DFT results

## BaHgSnS4 in Ama2, neutral Sn-on-Hg antisite, 28-atom cell, from the pure elements
r²SCAN+D3(BJ)-ATM results
defect formation energy: 0.1 eV

## ZrO2 in P42/nmc, Ir substituting for Zr, 1 in 16
HSE06 results
calculated maximum gap around the Fermi energy: 2.258 eV
calculated highest occupied to lowest unoccupied eigenvalue gap: 2.258 eV
cell spin magnetic moment: 1 μB
maximum local spin moment: 0.591 μB
experimental value: undoped ZrO2 (tetragonal, P42/nmc): band gap 5.8 eV

## Fe$_{11}$Si(010) in Cmmm, orthorhombic, 5.9-Å-thick slab
PBEsol results
total magnetic moment per atom: 2.1 μ_B/atom

## TiTa$_6$W in Pm$\bar{3}$, cubic, Mo$_\text{W}$ defect, 1 out of 4
N12 results
remark: doubtful: it includes the strain energy of another functional's geometry
substitution energy: 0.0 eV

## TaAu$_5$(010) in Amm2, orthorhombic, 4.2-Å-thick slab
LDA results
density of states within about 0.2 eV of the Fermi energy: 0.561 states/eV per atom

## HgZnSTe in P2, monoclinic
rVV10 results
calculated maximum gap around the Fermi energy: 0.471 eV
calculated highest occupied to lowest unoccupied eigenvalue gap: 0.471 eV

## Y$_2$ScIn$_2$(100) in P4/mbm, tetragonal, 3.9-Å-thick slab
BEEF-vdW results
density of states within about 0.2 eV of the Fermi energy: 2.057 states/eV per atom

## stannite-type Cu$_2$CdSnSe$_4$, Co$_\text{Cu}$ defect, 1 out of 8
PBEsol results
remark: doubtful: the moment doesn't fit the electron count, so bands are partly filled on this k-mesh
cell spin magnetic moment: 2.347 μB
maximum local spin moment: 1.808 μB

## Cs$_2$CdGeTe$_4$(100) in I$\bar{4}$2m, tetragonal, 13.5-Å-thick slab
r²SCAN+D3(BJ) results
electron affinity (EA): 4.0 eV

## Fr$_3$Bi(110) in Fm$\bar{3}$m, cubic, 9.9-Å-thick slab
HSE06 results
calculated band gap E$_g$: 0.0 eV

## HfZr$_3$Pd$_4$Cu$_4$In$_4$ in P$\bar{4}$3m, cubic
PBEsol results
density of states within about 0.4 eV of the Fermi energy: 0.420 states/eV per atom
mixing energy relative to ZrPdCuIn and HfPdCuIn in the F$\bar{4}$3m structure: -0.496 meV atom⁻¹

## Mg$_2$Pd$_9$In in P4/mmm, tetragonal
r2SCAN results
density of states within about 0.4 eV of the Fermi energy: 0.782 states/eV per atom

## VSe2 in R3m, sheet, 2 layers
LDA results
vacuum work function: 5.8 eV
experimental value: VSe2 (P-3m1): work function 5 eV (film, 1 layer, 300 K, synchrotron photoemission)

## Nb$_8$SeS$_3$ in I4mm, tetragonal
r²SCAN+D3(BJ) results
density: 7.297 g cm⁻³
average nearest-neighbor distance: 2.592 Å
lattice parameter a: 4.724 Å
unit-cell edge length c: 18.73 Å
avg. distance from Se to its 5 NNs: 2.683 Å
avg. distance from S to its 5 NNs: 2.553 Å

## RaWF$_6$(11$\bar{2}$0) in R$\bar{3}$m, rhombohedral, 7.6-Å-thick slab
r2SCAN results
ionization potential: 3.8 eV

## Zr$_4$Au$_3$In in P4/mmm, tetragonal, Va$_\text{Au}$ (q = 0) defect (site 2 of 3), periodic cell with 32 atoms
HSE06 results
density of states within about 0.4 eV of the Fermi energy: 0.813 states/eV per atom